O3-type NaCrS2 (R-3m)
functional: r²SCAN+rVV10
remark: the magnetic order is undecided
maximum magnetic moment on an individual atom: 2.81 μ_B
saturation magnetization: 0.50 T
ferromagnetic stabilization energy relative to the lowest competing magnetic order: -0.2 meV per magnetic atom
observed: ordered moment 3 μB (O3-type layered, rhombohedral, for Cr, quoted experimental value)

FeSO3 (Pnma)
functional: r²SCAN+U
maximum magnetic moment on an individual atom: 3.48 μ_B
saturation magnetization: 0.00 T
ferromagnetic stabilization energy relative to the lowest competing magnetic order: -7.3 meV per magnetic atom

MoTaCaO6 (P21)
functional: r²SCAN+U
maximum magnetic moment on an individual atom: 0.44 μ_B
saturation magnetization: 0.00 T
ferromagnetic stabilization energy relative to the lowest competing magnetic order: -28 meV per magnetic atom

MoVKCl6 (P3)
functional: r²SCAN+rVV10
maximum magnetic moment on an individual atom: 2.24 μ_B
saturation magnetization: 0.00 T

Mn2La2GeO7 (P-421m)
functional: DFT (r2SCAN)
maximum magnetic moment on an individual atom: 3.53 μ_B
saturation magnetization: 0.00 T
ferromagnetic stabilization energy relative to the lowest competing magnetic order: -175 meV per magnetic atom

Rb2CrTiCl6 (C2)
functional: r²SCAN+U+rVV10
maximum magnetic moment on an individual atom: 3.40 μ_B
saturation magnetization: 0.00 T

CrAlLi2O4 (R-3m)
functional: hybrid DFT (HSE06)
maximum magnetic moment on an individual atom: 2.39 μ_B
saturation magnetization: 0.00 T
ferromagnetic stabilization energy relative to the lowest competing magnetic order: -112 meV per magnetic atom

Ga2FeGe (P42/mnm)
functional: DFT (r2SCAN)
maximum magnetic moment on an individual atom: 1.11 μ_B
saturation magnetization: 0.18 T
absolute spin polarisation at the Fermi level: 91 %
ferromagnetic stabilization energy relative to the lowest competing magnetic order: 19 meV per magnetic atom

LiSrO6 (Pm-3)
functional: DFT (PBE)
maximum magnetic moment on an individual atom: 0.32 μ_B
saturation magnetization: 0.37 T
absolute spin polarisation at the Fermi level: 100 %
ferromagnetic stabilization energy relative to the lowest competing magnetic order: 19 meV per magnetic atom

Fe2KRbS4 (C2)
functional: DFT (r2SCAN)
maximum magnetic moment on an individual atom: 3.26 μ_B
saturation magnetization: 0.00 T

FeCuF5 (C2/m)
functional: r²SCAN+U
maximum magnetic moment on an individual atom: 4.06 μ_B
saturation magnetization: 0.00 T
ferromagnetic stabilization energy relative to the lowest competing magnetic order: -86.9 meV per magnetic atom

PuCuSn (Pnma)
functional: DFT (r2SCAN)
maximum magnetic moment on an individual atom: 5.07 μ_B
saturation magnetization: 0.00 T
absolute spin polarisation at the Fermi level: 0.0 %
ferromagnetic stabilization energy relative to the lowest competing magnetic order: -32 meV per magnetic atom

Mn4O6H3Br2 (R3m)
functional: DFT (PBE)
maximum magnetic moment on an individual atom: 3.99 μ_B
saturation magnetization: 0.42 T
ferromagnetic stabilization energy relative to the lowest competing magnetic order: -72 meV per magnetic atom

GdLiO2 (P21/c)
functional: DFT (r2SCAN)
maximum magnetic moment on an individual atom: 6.86 μ_B
saturation magnetization: 0.00 T
ferromagnetic stabilization energy relative to the lowest competing magnetic order: -4 meV per magnetic atom

Mo2VCsO8 (P-3m1)
functional: DFT (PBE)
maximum magnetic moment on an individual atom: 1.30 μ_B
saturation magnetization: 0.10 T
absolute spin polarisation at the Fermi level: 100 %
ferromagnetic stabilization energy relative to the lowest competing magnetic order: 0.0 meV per magnetic atom

OsEu2H6 (Fm-3m)
functional: DFT (r2SCAN)
maximum magnetic moment on an individual atom: 6.77 μ_B
saturation magnetization: 1.55 T
ferromagnetic stabilization energy relative to the lowest competing magnetic order: 15 meV per magnetic atom